Computed values

Q: What does DFT-PBEsol give for Al$_3$Nb$_3$As$_8$ in P$\bar{6}$, hexagonal?
A: The density of states within about 0.4 eV of the Fermi energy is 0.406 states/eV per atom.

Task: estimate the RPBE+D3 result for B1 LiF (+1% biaxial strain in the (001) plane).
Answer: frequency of the lowest Γ-point optical mode (negative values denote imaginary frequencies) 218.7 cm-1, ⟨ε$_∞$⟩ 1.990, directionally averaged long-wavelength refractive index 1.411 and Δn (n$_e$ − n$_o$) -0.004
When unstrained LiF (Fm-3m) is measured, the electronic permittivity is 1.92 and the refractive index is 1.392 (single crystal, average index).

Task: estimate the DFT-PBEsol result for HfSiO$_4$ in F$\bar{4}$3m, cubic.
Answer: electron effective mass 0.65 m_e

Q: What does PET-MAD-S 1.6 (machine-learned potential) give for MgZnO2 in Cm?
A: The volume per atom is 11.8 Å³ per atom.

Q: What does r2SCAN+rVV10 give for Al$_3$PAs$_2$ in I$\bar{4}$m2, tetragonal (on the lattice of Ga3PAs2)?
A: The Hill-averaged shear modulus G$_H$ is 47.09 GPa, the Hill Young's modulus E$_H$ is 119.5 GPa, the elastic stiffness c11 is 158.6 GPa, the elastic stiffness c12 is 35.47 GPa and the elastic stiffness c13 is 65.28 GPa.

Task: estimate the PET-OMat-S (machine-learned potential) result for Ca$_2$TiSiO$_6$ in Fm$\bar{3}$m, cubic (-1.2% uniaxial strain along [001]).
Answer: volume per atom 10.4 Å³ per atom
In the lab, unstrained Ca2TiSiO6 (Fm-3m) shows a volume of 10.17 Å³/atom (diffraction).

Task: estimate the DFT-PBE result for TaNbRu$_2$ in P4/mmm, tetragonal (-2.4% biaxial strain in the (001) plane).
Answer: density of states within about 0.2 eV of the Fermi energy 0.810 states/eV per atom and mean in-plane stress (negative in compression) -7.533 GPa

Q: What does DFT-PBE give for Al$_4$AsP$_3$ in P$\bar{4}$3m, cubic (+1.5% biaxial strain in the (111) plane)?
A: The frequency of the lowest Γ-point optical mode (negative values denote imaginary frequencies) is 123.6 cm-1.

Task: estimate the MACE-MPA-0+D3(BJ) (machine-learned potential) result for CuAu-ordered AgInSe$_2$ in P$\bar{4}$m2, tetragonal (-1.5% biaxial strain in the (110) plane).
Answer: volume per atom 27.7 Å³ per atom
When unstrained AgInSe2 (I-42d) is measured, the volume is 27.27 Å³/atom (diffraction).

Task: estimate the PBE+D3(BJ) result for HfSnS4 in P3m1.
Answer: electron effective mass 0.55 m_e

Q: What does DFT-PBE give for SnGeSe4 in I-4 (+0.75% biaxial strain in the (001) plane) (remark: without LO-TO splitting)?
A: The ω$_{max}$(Γ) is 269 cm-1.

Task: estimate the DFT-r2SCAN result for Ti3IrSi4 in Pm.
Answer: volume per atom 14.3 Å³ per atom

Task: estimate the PET-OMat-S (machine-learned potential) result for Fe$_9$Co$_5$Ni$_2$ in P4/mmm, tetragonal (-3.6% uniaxial strain along [100]).
Answer: E(ε) − E(0) 4.041 meV/atom and uniaxial stress (tension positive) -3.252 GPa

Task: estimate the optB88-vdW result for Fe$_2$Pt$_3$ in R$\bar{3}$m, rhombohedral (-1.5% biaxial strain in the (0001) plane).
Answer: total magnetic moment per atom 1.25 Bohr magnetons per atom

Task: estimate the DFT-r2SCAN result for ZrTiH2 in Pmmm (+2% uniaxial strain along [010]).
Answer: density of states within about 0.2 eV of the Fermi energy 0.476 states/eV per atom and average v$_F$ 3.264 10⁵ m/s

Task: estimate the DFT-PBEsol result for Na2GeO3 in Cmc21.
Answer: volume per atom 13.9 Å³ per atom
Experiment gives it a volume of 13.83 Å³/atom (diffraction).

Task: estimate the PBE+rVV10L result for SnGe$_2$Te$_3$ in I4/mmm, tetragonal (remark: doubtful: it includes the strain energy of another functional's geometry).
Answer: formation energy -0.16 eV per atom

Q: What does DFT-r2SCAN give for ilmenite-type LiNbO$_3$ in R$\bar{3}$, rhombohedral (remark: doubtful: it includes the strain energy of another functional's geometry)?
A: The formation energy is -2.82 eV per atom.
Experimentally, LiNbO3 (R3c) has a formation enthalpy of -1338 kJ/mol.

Q: What does HSEsol give for Y2InGaO6 in P-6m2?
A: The calculated E$_g$ is 3.81 eV.

Q: What does DFT-PBE give for Sc$_3$Fe$_{20}$B$_6$ in Fm$\bar{3}$m, cubic?
A: The total magnetic moment per atom is 1.32 Bohr magnetons per atom.

Q: What does DFT-PBEsol give for W$_2$MoO$_9$ in P$\bar{3}$m1, trigonal (remark: doubtful: the gap is so narrow that the bands may be inverted)?
A: The electron effective mass is 0.22 m_e.

Q: What does PBE0@PBE give for InGaSe$_2$ in P$\bar{6}$m2, hexagonal?
A: The calculated E$_g$ is 1.74 eV.

Q: What does revTPSS give for Mg3HgSeTe3 in R3m?
A: The electron effective mass is 0.12 m_e.

Task: estimate the DFT-r2SCAN result for theta-Ni2Si in P63/mmc.
Answer: density of states within about 0.2 eV of the Fermi energy 0.538 states/eV per atom